crystal	space group	system	method	remark	result	experimental value
zirconium(IV) selenide (ZrSe2)	C2/m, no. 12	-	PBEsol	-	bulk modulus B0 44 GPa	-
Rb5AuI4	I4/mmm, no. 139	biaxially strained by +1.5% in the (001) plane, cell otherwise fixed	HSE06	-	calculated band gap 3.53 eV	-
dilithium peroxide (LiO)	P4_2/mnm, no. 136	at 5 gigapascals	HSE06	-	calculated min. direct gap 5.998 eV	LiO (P63/mmc) at ambient pressure: optical gap = 3.0 eV (powder, 295 K, UV/Vis diffuse reflectance)
Na2Ga2O2SSe	Pm, no. 6	-	MACE-MPA-0 (machine-learned potential)	without LO-TO splitting	highest optical phonon frequency at Γ 647 cm^-1	-